| Crystal | Space group | System | Method | Remark | top zone-centre optical mode [cm⁻¹] | experiment |
|---|---|---|---|---|---|---|
| Ba2TiPbO6 | Fm-3m, cubic | - | LDA | without LO-TO splitting | 757 | - |
| ZnS | P63mc | on the lattice of ZnSe | PBEsol | without LO-TO splitting | 270 | unstrained ZnS (F-43m): highest zone-centre phonon 277.5 cm⁻¹ (16 K, Raman scattering) |
| NiAs-type NbS | - | +2% biaxial strain in the (0001) plane | PBEsol | without LO-TO splitting | 388 | - |
| TiO2 | Fd-3m, cubic | +2.4% biaxial strain in the (001) plane, other dimensions held | PBEsol | without LO-TO splitting | 921 | unstrained TiO2 (rutile, P42/mnm): highest zone-centre phonon 826 cm⁻¹ (B2g, highest Raman-active mode) |
| InGa3TeSe3 | P3m1 | +2.4% shear strain between [1-100] and [11-20] | MACE-MPA-0+D3(BJ) (machine-learned potential) | without LO-TO splitting | 271 | - |
| NiSc | Pm-3m | -1.5% biaxial strain in the (001) plane | r2SCAN | without LO-TO splitting | 208 | - |
| SrCaHf2O6 | P4/mmm | - | SevenNet-l3i5 (machine-learned potential) | without LO-TO splitting | 827 | - |
| ZrPtSe4 | P2/m | +3.38% shear strain between [001] and [010] | PBE+D3(BJ) | without LO-TO splitting | 240 | - |
| CoAl2 | Cmmm, orthorhombic | - | SevenNet-l3i5 (machine-learned potential) | without LO-TO splitting | 470 | - |
| Hf3PtS8 | R-3m, rhombohedral | - | PET-MAD-S 1.6 (machine-learned potential) | without LO-TO splitting | 342 | - |
| Mn3Ni3Ge2 | Amm2, orthorhombic | - | PET-OMat-S (machine-learned potential) | without LO-TO splitting | 281 | - |
| CuCo2S4 | Fd-3m, cubic | at 10 GPa | PBEsol | without LO-TO splitting | 459 | - |